Calculated properties

wurtzite AlN(11-20) surface, 4.7 Å film
functional: vdW-DF-C09
electron affinity: 3.50 eV
measured: AlN (wurtzite, P63mc): electron affinity = 1.9 eV (298 K)

Al3Sb2As(11-20) surface (space group P3m1, #156), 8.6 Å film
functional: PBE+D3(BJ)
electron affinity: 4.12 eV

NaLiTa2O6 (space group R3)
functional: DFT-LDA
lattice constant a: 5.270 Å
lattice constant c: 13.62 Å
density: 7.417 g/cm³
mean distance to the nearest neighbour: 1.967 Å
mean distance from Ta to its 6 nearest neighbours: 1.973 Å

TaReSi4 (space group C2/m, #12)
functional: DFT (PBE)
shortest distance between two atoms: 2.634 Å

Ge9SnSi2 (space group Cm, #8)
functional: DFT-LDA
remark: doubtful: it includes the strain energy of another functional's geometry
energy of mixing from Ge3Si and Ge3Sn in the Cm structure: 8.429 meV/atom

Ag3In, (10-10) film, about 8 Å thick
functional: WC
remark: doubtful
density of states within about 0.2 eV of the Fermi level: 0.333 states/eV per atom

CaZnF4(001) surface (space group I41/a, #88), 5.5 Å film
functional: r2SCAN meta-GGA
mean distance to the nearest neighbour: 1.970 Å
distance between the film's outermost nuclei: 4.593 Å
shortest distance between two atoms: 1.893 Å

MgO (space group Fm-3m, #225), neutral oxygen monovacancy (V(O)), 32-atom cell
functional: HSE06 hybrid DFT
computed widest gap near the Fermi level: 4.273 eV
computed gap between filled and empty levels: 4.273 eV
measured: undoped MgO (rock-salt, Fm-3m): band gap = 8.0 eV (approximate value)

Mo6AlPt (space group Pm-3, #200), neutral carbon interstitial (C(i)), 32-atom cell
functional: DFT (PBEsol)
largest shift of a host atom: 0.387 Å

TaSbV2O10 (space group P4), neutral V vacancy, 28-atom cell
functional: DFT (PBE)
computed widest gap near the Fermi level: 0.874 eV
computed gap between filled and empty levels: 0.407 eV

Ga3Al5P4Sb4 (space group R3m, #160), neutral gallium monovacancy (V(Ga)) (site 2 of 3), 48-atom cell, from the pure elements
functional: SevenNet-0+D3(BJ) (machine-learned potential)
formation energy: 0.91 eV

Ge2SnN4 (space group Cc, #9)
functional: DFT (PBE)
formation energy: 0.21 eV per atom

TiMoN2 (space group P-3m1, #164)
functional: MACE-MPA-0 (machine-learned potential)
volume: 9.9 Å³ per atom

rock salt AgBr (space group Fm-3m, #225), neutral bromine monovacancy (V(Br)), 32-atom cell, Ag-rich
functional: PET-OMat-S (machine-learned potential)
formation energy: 1.37 eV

Nb3CN2 (space group P-6m2), (11-20) surface, 6.0 Å film
functional: SevenNet-l3i5 (machine-learned potential)
surface energy: 2.71 J/m²

PdTeSe(11-20) surface (space group P3m1, #156), 9.8 Å film
functional: r2SCAN meta-GGA
density of states within about 0.2 eV of the Fermi level: 0.246 states/eV per atom

ordered Ta0.5Nb0.5(010) surface (space group Cmmm, #65), 18.5 Å film
functional: optB88-vdW
work function: 5.01 eV

MgZn2O3 (space group Cm, #8), neutral zinc monovacancy (V(Zn)) (site 1 of 4), 36-atom cell
functional: DFT (PBEsol)
computed widest gap near the Fermi level: 1.584 eV
computed gap between filled and empty levels: 0.000 eV
measured: MgZn2O3 (alloy, P63mc): band gap = 3.99 eV (film, optical transmission)

Nb2Cr2CN (space group P4mm, #99)
functional: DFT (PBEsol)
bulk modulus: 298 GPa

WSSe (space group R3m, #160)
functional: DFT-LDA
mean electron effective mass: 0.51 electron masses

RuCuAl4 (space group I422, #97)
functional: r2SCAN meta-GGA
formation energy: -0.33 eV per atom

zinc blende Si0.5Ge0.5
functional: HSE06 hybrid DFT
computed band gap: 1.16 eV
measured: Si0.5Ge0.5 (alloy, amorphous): optical gap = 1.43 eV (film, hydrogenated a-Si,Ge:H, about 50 at.% Ge, magnetron sputtered, Tauc plot)

GeSiO4 (space group Cc)
functional: DFT (PBE)
volume: 16.1 Å³ per atom

GeTiO4 (space group P-421m, #113)
functional: r2SCAN meta-GGA
lattice constant a: 4.496 Å
lattice constant c: 5.884 Å